DFT results

Crystal & Symmetry & System & Theory & Calculated electronic band gap [eV] & experimental value \\
\hline
Cu2CdGeS4 (copper cadmium germanium sulfide) & Fmm2 & - & HSE06 hybrid DFT & 1.72 & Cu2CdGeS4 (Pmn21): band gap 2.04 eV (powder, external quantum efficiency edge) \\
HgBe2Te3 & Imm2 & - & MN15 & 3.37 & - \\
KLiSeO4 & Imm2 & F-43m-ordered & HSE06 hybrid DFT & 5.83 & - \\
C10H8 & P21/c & at 1.5 GPa & DD-RSH-CAM & 5.05 & C10H8 (P21/c) at ambient pressure: optical gap 3.9 eV (lowest singlet exciton) \\